trigonal Al2In [P-3m1, No. 164] | WC (remark: without LO-TO splitting) | top optical phonon: 255 cm-1
cubic AgFe2S4 [Fd-3m, No. 227] | SevenNet-0 (machine-learned potential) (remark: not the ground state) | bulk modulus: 103 GPa
InAl5As4Bi2 [P3m1] | SOGGA | energy of formation: -0.08 eV/atom
SrCaZnP2 [Cmc21], -2% biaxial strain in the (001) plane | PBEsol | volume: 22.2 Å³/atom
AlGaSSe2 [Cm], Cm order with 71% unlike pairs | HSEsol | theoretical band gap: 2.72 eV
beta-O [R-3m], at 0.5 GPa | r2SCAN+D3(BJ)+SOC | largest spin moment on one atom: 0.831 μB | largest orbital moment on one atom, in size: 0.000 μB
tetragonal AlCo4Mn2Ge [P4/mmm, No. 123] | MVS | density of states within about 0.2 eV of the Fermi level: 0.670 states/eV per atom | spin polarisation near the Fermi level: -28.24 % | largest spin moment on one atom: 3.263 μB
tetragonal Sn3ZnPt4Ce2 [P-4m2, No. 115], under biaxial strain of -2.25% in the (110) plane, other dimensions fixed | PBEsol | mean distance to the nearest neighbour: 2.690 Å | shortest distance from Sn to its first shell of neighbours: 2.501 Å | longest distance from Sn to its first shell of neighbours: 2.599 Å
Pd2Ni [I4/mmm], spins ferromagnetic | PBEsol | net moment: 0.48 μB/atom
alpha-elemental nitrogen [Pa-3, No. 205], applied [001]–[110] shear of +0.75% | HSE06+D3(BJ) (remark: doubtful) | hole mass (harmonic mean over directions): 8.596 m_e
orthorhombic dicobalt nitride [Pnnm, No. 58] | HSE06 | energy of formation: 0.56 eV/atom
Hf2Ti2IrCu [P4/mmm] | HSE06 | theoretical band gap: 0.00 eV
cubic CuMg2 [Fm-3m, No. 225] | r2SCAN | bulk modulus: 49 GPa
TbPt2Si2 [I4/mmm] | MACE-MPA-0 (machine-learned potential) | energy of formation: -1.05 eV/atom
Tl2ZnF4 [I4/mmm], +2% biaxial strain in the (001) plane | HSE06 | onset of strong absorption (10 per μm): 5.266 eV | reflectance at 589 nm: 7.576 % | refractive index at 589 nm: 1.760 | extinction coefficient at 589 nm: 0.000 | refractive index at 193 nm: 1.896 | extinction coefficient at 193 nm: 1.081
tetragonal NiFe3Mn4 [P-4m2, No. 115] | optB88-vdW | density of states within about 0.2 eV of the Fermi level: 1.507 states/eV per atom | spin polarisation near the Fermi level: 9.03 % | largest spin moment on one atom: 1.258 μB
tetragonal VTiO4 [I-4m2, No. 119] | PBEsol | energy of formation: -2.77 eV/atom
CsNiF3 [Pm-3m] | MACE-MPA-0 (machine-learned potential) (remark: not the ground state) | elastic Debye temperature: 313.7 K
rhombohedral MoNiCl6 [R-3, No. 148] | PBEsol | net moment: 0.00 μB/atom
tetragonal ZrAg4Te4 [I-42m, No. 121] | HSE06 | theoretical smallest direct gap: 2.555 eV
cubic ordered Ta0.25Nb0.75B [Pm-3m, No. 221], uniaxial strain ε = +1.6% along [110] | HSE06 | volume: 12.1 Å³/atom
trigonal Mo2NbS3Se3 [P3m1, No. 156], uniaxial strain ε = +1% along [1-100] | r2SCAN-L | density of states within about 0.2 eV of the Fermi level: 0.325 states/eV per atom
trigonal germanium monophosphide [P-3m1, No. 164] | BEEF-vdW (remark: doubtful: it relaxed to a cell whose proportions differ from the given one's by over 8%) | volume: 24.1 Å³/atom; vs expt.: GeP (C2/m): volume = 20.75 Å³/atom (90 K, diffraction)
cubic MoRb4S4 [P-43m, No. 215], applied [110]–[001] shear of +2.4% | PBEsol (remark: doubtful: the gap is so narrow that the bands may be inverted) | hole mass (harmonic mean over directions): 1.978 m_e
rhombohedral ZnCu2AuSc4 [R-3m, No. 166] | PET-MAD-S 1.6 (machine-learned potential) | shear modulus (Hill average): 40.16 GPa | Young's modulus (Hill average): 103.9 GPa | elastic constant C11: 142.2 GPa | elastic constant C12: 57.83 GPa | elastic constant C13: 52.56 GPa | elastic constant C33: 144.8 GPa
tetragonal CoRu4Zr5 [P4/mmm, No. 123], at 12 gigapascals | r2SCAN | theoretical band gap: 0.00 eV
orthorhombic Pb3SeTe2 [Cmmm, No. 65], at 6 gigapascals | r2SCAN | lattice constant a: 5.421 Å | lattice constant b: 16.09 Å | lattice constant c: 3.732 Å | density: 9.750 g/cm³ | mean distance to the nearest neighbour: 3.201 Å | shortest distance from Pb to its first shell of neighbours: 3.127 Å
tetragonal Zn4Au5Ge [P4/mmm, No. 123] | r2SCAN | density of states within about 0.2 eV of the Fermi level: 0.212 states/eV per atom
monoclinic distrontium stannate [P21/c, No. 14], uniaxial strain ε = -0.8% along [010] | optB88-vdW | mean electron mass: 0.40 m_e
monoclinic C6H4Se4 [P21/c, No. 14] | rVV10 | energy of formation: 0.30 eV/atom
Nb5Cu3 [P4/mmm] | PET-OMAD-S (machine-learned potential) | lowest optical phonon at the zone centre (negative if imaginary): 54.08 cm⁻¹
tetragonal Ga4Co6FeMn [I4/mmm, No. 139] | PBEsol | density of states within about 0.4 eV of the Fermi level: 0.573 states/eV per atom | spin polarisation near the Fermi level: 19.12 % | largest spin moment on one atom: 2.888 μB